Calculated properties

formula	symmetry	system	method	volume [Å³/atom]	experiment
tetragonal Ba2BrInO3	P4/nmm	(001) in-plane biaxial strain of -1%	DFT (r2SCAN)	20.1	-
ZnSiN2	R-3m	+0.5% uniaxial strain along [11-20]	DFT (r2SCAN)	8.6	-
hexagonal GeSb4Te7	-	-	DFT (LDA)	30.3	-
orthorhombic CSi4Sn	Imm2	-	hybrid DFT (HSE06)	18.4	-
tetragonal LaLuO8V2	I-4m2	-	LDA+U	13.4	-
monoclinic AlGa3N3P	Cm	-	SevenNet-0 (machine-learned potential)	13.6	-
RbKMgH4	I4mm	at 20 GPa	r2SCAN+D3(BJ)	11.0	-
trigonal Ag2At6AuLi3	P31m	-	hybrid DFT (HSE06)	37.5	-
cubic Ba2HfO6Zr	Fm-3m	-	DFT (r2SCAN)	14.7	-
orthorhombic Co4NbTa4W2Zr	Amm2	(001) in-plane biaxial strain of -0.75%	hybrid DFT (HSE06)	15.1	-
ZrReSn2S8	C2/m	-	HSEsol+SOC	22.2	-
Sb2Se2Te	R3m	-3% uniaxial strain along [0001]	optB86b-vdW	28.3	unstrained Sb2Se2Te (R3m): volume = 28.79 Å³/atom (diffraction)